{"compound": "monoclinic ordered W0.5Mo0.5S2", "space_group": "Cm", "system": "isolated sheet, 2-layer slab", "method": "DFT-PBE", "theoretical smallest direct gap [eV]": 1.676, "lab value": "bulk W0.5Mo0.5S2 (alloy, P63/mmc): smallest direct gap = 1.85 eV (photoluminescence)"}